First-principles data

## A15 V3Ir (Pm-3n, #223)
rev-vdW-DF2 results
density of states within about 0.4 eV of the Fermi level: 0.832 states/eV per atom

## A15 Nb3Pb (Pm-3n)
r²SCAN results
lattice constant a: 5.352 Å
density: 10.53 g/cm³
mean distance to the nearest neighbour: 2.755 Å
mean distance from Pb to its 12 nearest neighbours: 2.992 Å
measured: a = 5.27 Å (Cr3Si type)

## Al2BP3 (Imm2), (100) surface, 5.4 Å film
LDA results
remark: doubtful: it includes the strain energy of another functional's geometry
surface energy: 1.17 J/m²

## Y5C (R-3m), neutral Y vacancy (site 3 of 3), 24-atom cell, Y-rich
PET-MAD-S 1.6 (machine-learned potential) results
formation energy: 1.56 eV

## Bi2Si3O9 (P6_3/m, #176), K replacing Bi (K_Bi), site fraction 1/4
HSE06 results
calculated widest gap near the Fermi level: 2.337 eV
calculated gap between filled and empty levels: 2.224 eV

## Rb5Cl4I (I4/mmm, #139)
SG4 results
electron effective mass: 0.42 electron masses

## LiRhSe2 (P-3m1), (10-10) surface, 16.3 Å film
LDA results
remark: doubtful: it includes the strain energy of another functional's geometry
surface energy: 0.92 J/m²

## antimony selenide (Sb2Se3) (P2_1/m, #11), (0 1 0)-oriented surface, 8.0 Å slab
HSE06 results
electron affinity: 3.68 eV
measured: Sb2Se3 (Pnma): electron affinity = 4.15 eV

## WMoS3Se (Pmn2_1, #31), two-dimensional structure, 3-layer slab
rVV10 results
remark: doubtful
electron effective mass: 0.45 electron masses

## MoIr2(0 0 1) surface (I4_1/amd, #141), 5.8 Å slab
HSE06 results
density of states within about 0.2 eV of the Fermi level: 0.834 states/eV per atom

## red lead (Pb3O4) (P4_2/mbc, #135), Sr replacing Pb (Sr_Pb) (6-fold site), site fraction 1/12
HSE06 results
remark: doubtful: the moment doesn't fit the electron count, so bands are partly filled on this k-mesh
calculated widest gap near the Fermi level: 1.624 eV
calculated gap between filled and empty levels: 0.000 eV
net spin moment of the cell: 0.763 μB
largest spin moment on one atom: 0.050 μB
measured: undoped Pb3O4 (red lead, P42/mbc): band gap = 2.25 eV

## FeCo2 (P-3m1, #164), Cu replacing Fe (Cu_Fe), site fraction 1/12
HSE06 results
largest spin moment on one atom: 3.342 μB

## Cu2ZnSiSe4 (Pmn21), In substituting for Zn, 1 in 4
LDA results
remark: doubtful: it includes the strain energy of another functional's geometry
substitution energy: 1.28 eV

## Sn2SSe (R3m), neutral S-on-Sn antisite (next to 3 S), 28-atom cell
rVV10 results
mean outward shift of the defect site's first shell of neighbours: 0.258 Å
largest shift of a host atom: 0.445 Å

## ZrV2Ga4(1 0 1) surface (I4/mmm, #139), 4.0 Å slab
r²SCAN+D3(BJ)-ATM results
work function: 4.66 eV

## Fe4Pd4Ni(0 0 1) surface (I4/mmm, #139), 7.2 Å slab
r²SCAN results
density of states within about 0.2 eV of the Fermi level: 0.818 states/eV per atom
largest spin moment on one atom: 3.227 μB

## CaBi2S4 (R-3m, #166), two-dimensional structure, 1 ML
rVV10 results
ionization energy: 6.68 eV

## YSc2Sb3 (I4/mmm)
SevenNet-0 (machine-learned potential) results
volume: 27.5 Å³ per atom

## PtV2S6 (C2/m, #12), two-dimensional structure, 1 ML
LDA results
density of states within about 0.2 eV of the Fermi level: 0.202 states/eV per atom

## CrB-type tantalum monoboride, Zr replacing Ta (Zr_Ta), site fraction 1/14
r²SCAN results
lattice constant a: 3.289 Å
lattice constant b: 8.733 Å
lattice constant c: 3.163 Å
mean distance from the doped site to its 7 nearest neighbours: 2.467 Å
change in volume per atom: 1.166 %

## Ca2RhF8(0 0 1) surface (C2/m, #12), 4.2 Å slab
r²SCAN results
surface energy: 0.37 J/m²

## Cr6AlP (Pm-3, #200), neutral P monovacancy (V_P), calculated in a cell of 32 atoms
r²SCAN results
density of states within about 0.4 eV of the Fermi level: 0.656 states/eV per atom

## HfNb2B4 (Immm, #71)
r²SCAN+SOC results
density of states within about 0.2 eV of the Fermi level: 0.144 states/eV per atom

## AgInSn2(1 1 0) surface (P4/mmm, #123), 7.0 Å slab
MS-B86bl results
work function: 4.11 eV

## AuCuIn2Te4 (I-4, #82), Cd replacing In (Cd_In) (site 1 of 2), with 10% cadmium
r²SCAN results
lattice constant a: 6.325 Å
lattice constant c: 12.66 Å
mean distance from the doped site to its 4 nearest neighbours: 2.833 Å
change in volume per atom: -0.395 %

## SrPdTe(1 1 0) surface (I4_1md, #109), 14.1 Å slab
r²SCAN+rVV10 results
surface energy: 0.71 J/m²

## Y2IrSi2 (C2/m, #12), Ni replacing Si (Ni_Si) (next to 1 Ir, 1 Si and 7 Y), site fraction 1/12
PET-OMat-S (machine-learned potential) results
substitution energy: 1.32 eV

## IrZn8, (100)-oriented film, ~8 Å thick ({110} of the parent cubic lattice), outermost Zn replaced by Cd
HISS+SOC results
work function: 3.92 eV

## SrPtGa6 (P4/mmm, #123), neutral antisite Ga on the Pt sublattice (Ga_Pt), 32-atom supercell, elemental reference states
GGA-PBEsol results
remark: doubtful
formation energy: 1.86 eV

## plutonium monoantimonide (PuSb) (Fm-3m, #225), (0 0 1)-oriented surface, 6.2 Å slab
MACE-MPA-0 (machine-learned potential) results
surface energy: 0.57 J/m²

## SrZnO2 (Pnma)
r²SCAN results
calculated band gap: 2.75 eV
measured: SrZnO2 (Pnma): band gap = 3.95 eV (nanostructure, optical absorption edge)

## Na2PdSe2(1 0 0) surface (Cmc2_1, #36), 7.4 Å slab
GGA-PBEsol results
mean distance to the nearest neighbour: 2.579 Å
distance between the film's outermost nuclei: 6.080 Å
shortest distance between two atoms: 2.319 Å